First-principles data

V2Te2O9 in Fdd2 by HSE06 hybrid DFT -> calculated direct gap Eg^dir 3.59 eV, calculated band-gap energy (incl. SOC) 3.58 eV; vs measured: optical gap 2.0 eV (roughly, from the cutoff near 620 nm, at an unstated temperature, by optical transmission, on a single crystal), band gap 2.0 eV (single crystal, absorption edge)
MnTaO4 in I41md by HSE06 hybrid DFT -> calculated direct gap Eg^dir 3.20 eV, mass per unit volume 7.42 g/cc, E_hull (compound itself excluded from the hull) 16 meV/atom
NdLuO3 in Pnma by HSE06 hybrid DFT (remark: 4f levels left out) -> calculated direct gap Eg^dir 6.24 eV
tellurobismuthite (Bi2Te3) by HSE06 hybrid DFT -> calculated direct gap Eg^dir 0.66 eV; vs measured: smallest direct gap 0.18 eV
Ba2Sn3S8 in C2/m by HSE06 hybrid DFT -> calculated direct gap Eg^dir 2.22 eV, calculated band-gap energy (incl. SOC) 1.95 eV, mass per unit volume 4.10 g/cc, E_hull (compound itself excluded from the hull) 57 meV/atom
K3GdI6 in P21/c by HSE06 hybrid DFT -> calculated direct gap Eg^dir 4.21 eV, calculated band-gap energy (incl. SOC) 3.78 eV
MgCl2·2H2O in C2/m by HSE06 hybrid DFT -> calculated direct gap Eg^dir 6.96 eV
Na2Zn2Si2O7 in Ama2 by HSE06 hybrid DFT -> calculated direct gap Eg^dir 5.61 eV
Cu2CdSnTe3Se in Cm by HSE06 hybrid DFT -> calculated direct gap Eg^dir 0.65 eV, calculated band-gap energy (incl. SOC) 0.49 eV
CuTaS3 in Pnma by HSE06 hybrid DFT -> calculated direct gap Eg^dir 1.14 eV; vs measured: optical gap 1.0 eV (roughly, at an unstated temperature, by diffuse reflectance, on a powder)
β-MnO2 by B3LYP -> calculated direct gap Eg^dir 2.44 eV, mass per unit volume 5.16 g/cc; vs measured: band gap 0.26 eV (powder), density 5.026 g/cm³ (rutile)
Mg2SnSe4 in Pnma by HSE06 hybrid DFT -> calculated direct gap Eg^dir 2.37 eV, calculated band-gap energy (incl. SOC) 2.22 eV
BiSbTe3 in R3m by HSE06 hybrid DFT -> calculated direct gap Eg^dir 0.48 eV, calculated band-gap energy (incl. SOC) 0.06 eV
BiSb3Se6 in P21/m by HSE06 hybrid DFT -> calculated direct gap Eg^dir 1.08 eV, calculated band-gap energy (incl. SOC) 0.58 eV
ordered CaCdTe1.5Se0.5 in C2 by HSE06 hybrid DFT -> calculated direct gap Eg^dir 2.68 eV, calculated band-gap energy (incl. SOC) 2.49 eV
spinel MgGa2O4 in Fd-3m by HSE06 hybrid DFT -> calculated direct gap Eg^dir 5.17 eV